At the PBEsol level, Zn2Pt4Sc2PrLa (C222, #21) shows a total magnetic moment per atom of 0.2 Bohr magnetons per atom.
At the MS2 level, RbAgS (P-6m2) shows a reciprocal of the direction-averaged inverse hole effective mass of 0.387 mₑ.
According to GW (G0W0@r2SCAN), SnSi$_2$ (I$\bar{4}$m2) has a calculated minimum direct energy gap of 0.804 eV.
According to mBEEF, CrMn$_2$Si (Fm$\bar{3}$m) has a DOS near E$_F$ (about ±0.2 eV) of 0.517 states/eV per atom and an average Fermi velocity of 2.156 10⁵ m/s.
At the MGGAC level, BaCuGe$_2$ (R$\bar{3}$m) shows an average Fermi velocity of 6.590 10⁵ m/s.
According to PBEsol, SmTlSe$_2$ (R$\bar{3}$m) has a total magnetic moment per atom of 1.3 Bohr magnetons per atom.
At the PBEsol level, Cd$_2$Ge (Fm$\bar{3}$m) shows a lowest ω$_{opt}$(Γ) (< 0 if imaginary) of 96.70 cm⁻¹.
According to rSCAN, CuNiP (F$\bar{4}$3m) has a DOS near E$_F$ (about ±0.2 eV) of 0.549 states/eV per atom and an average Fermi velocity of 6.736 10⁵ m/s.
At the PBEsol level, Ti$_3$Si$_3$Mo$_2$Ru$_4$ (I4/mmm) shows a formation enthalpy of -0.7 eV/atom.
According to r2SCAN, HgSe (P3$_2$21) (uniaxial [1$\bar{1}$00] strain of -2.25%) has an atomic volume of 28 Å3/atom. In the lab, unstrained HgSe (F-43m) shows a volume of 27.98 Å³/atom (diffraction).
According to PET-MAD-S 1.6 (machine-learned potential), ferruccite (NaBF$_4$) has a formation enthalpy of -3.2 eV/atom. As measured, NaBF4 (Cmcm) has a formation enthalpy of -1844.7 kJ/mol (298 K).
According to HSE06, RaS$_2$ (C2/c) (-0.8% biaxial strain parallel to (001)) has a lowest ω$_{opt}$(Γ) (< 0 if imaginary) of 50.21 cm⁻¹.
According to r2SCAN, Ba$_4$AuGa (P4/mmm) has a ρ(300 K) of 78 uOhm cm.
At the SCAN level, AuRhS$_2$ (R$\bar{3}$m) (remark: doubtful: it includes the strain energy of another functional's geometry) shows a formation enthalpy of -0.5 eV/atom.
According to HSE06, antiferroelectric KCN (under +6.75% shear between [001] and [100]) has a calculated energy band gap of 6.8 eV.
At the r2SCAN level, SnGeSi$_6$ (Pm) (under +1.5% shear between [100] and [001]) shows a lowest ω$_{opt}$(Γ) (< 0 if imaginary) of 54.45 cm⁻¹.
According to RPA@r2SCAN, Sc$_4$PN$_3$ (Pm$\bar{3}$m) (remark: doubtful: the cell and its end members may not have kept one structure) has a formation energy referenced to the Fm$\bar{3}$m phases of ScN and ScP of 385.9 meV atom⁻¹.
According to HSE06, Al$_2$BPAs$_2$ (P3m1) (at 9 GPa) has a calculated energy band gap of 1.1 eV.
At the r2SCAN level, Ba$_2$HfZrO$_6$ (P4/mmm) (-1.6% biaxial strain parallel to (001)) shows a lowest ω$_{opt}$(Γ) (< 0 if imaginary) of 39.99 cm⁻¹.
According to PET-MAD-S 1.6 (machine-learned potential), Al$_3$GaAsSb$_3$ (Pmm2) has a polycrystalline longitudinal sound velocity of 4.548 km/s, a polycrystalline transverse sound velocity of 2.615 km/s and a Debye temperature Θ$_D$ from the average sound velocity of 285.8 K.
At the vdW-DF2 level, NiSi$_2$ (Fm$\bar{3}$m) (uniaxial [110] strain of +2%) shows a lowest ω$_{opt}$(Γ) (< 0 if imaginary) of 247.6 cm⁻¹.
According to B3PW91, CuMg$_2$AlS$_4$ (I$\bar{4}$) has a calculated minimum direct energy gap of 3.786 eV.
According to SCAN, HfAuAl (P6$_3$/mmc) has a DOS near E$_F$ (about ±0.2 eV) of 0.597 states/eV per atom.
At the r2SCAN+SOC level, Si3Ge (C2/m) shows a formation enthalpy of 0.0 eV/atom.